Calculated properties

Crystal & Symmetry & Case & experiment & Method & Remark & Result \\
\hline
trigonal barium disilicide & - & ε_[1-100] = -1%, uniaxial & unstrained BaSi2 (P-3m1): volume = 25.20 Å³/atom (diffraction) & MS-PBEl & - & volume 25.6 Å³ per atom \\
HRhS$_2$ & Pmn2$_1$ & - & - & r2SCAN+D3(BJ) & - & onset of strong absorption (10 per μm) 1.124 eV; reflectance at 589 nm 31.20 %; refractive index at 589 nm 2.885; extinction coefficient at 589 nm 1.296; refractive index at 193 nm 1.623; extinction coefficient at 193 nm 1.155 \\
sodium trichloride (NaCl$_3$) & R-3m & - & - & HSE06 & - & electron effective mass 0.74 electron masses \\
Cr$_2$VScO$_6$ & R3 & - & - & MS-PBEl & not the ground state & theoretical band gap 1.25 eV \\
Pt$_2$TiSi$_6$ & P-3m1 & with the lattice vectors of TiNi$_2$Si$_6$ & - & r2SCAN & - & density of states within about 0.2 eV of the Fermi level 0.365 states/eV per atom \\
MoP & P63/mmc & - & - & LDA & doubtful: it includes the strain energy of another functional's geometry & formation energy -0.72 eV per atom \\
V4Nb & R-3m & - & - & PBEsol & - & volume 14.0 Å³ per atom \\
Cd$_4$S$_2$SeTe & C2 & - & - & r2SCAN & - & volume 28.5 Å³ per atom \\
TiW2CrN4 & P3m1 & - & - & r2SCAN & - & theoretical band gap 0.00 eV \\
Al$_2$MnCr & P4/mmm & - & - & PBEsol & - & elastic constant C12 28.63 GPa; elastic constant C13 137.5 GPa; elastic constant C33 194.7 GPa; elastic constant C44 131.4 GPa; largest spin moment on one atom 2.363 μB; Poisson's ratio (Hill average) 0.304 \\
Sn$_4$PbS$_5$ & R-3m & - & - & PET-MAD-S 1.6 (machine-learned potential) & without LO-TO splitting & highest zone-center phonon 237 cm⁻¹ \\
germanium dioxide (GeO$_2$) & C2/m & - & GeO2 (amorphous): formation enthalpy = -128.3 kcal/mol (298 K, glass) & r2SCAN+rVV10 & doubtful: it includes the strain energy of another functional's geometry & formation energy -1.68 eV per atom \\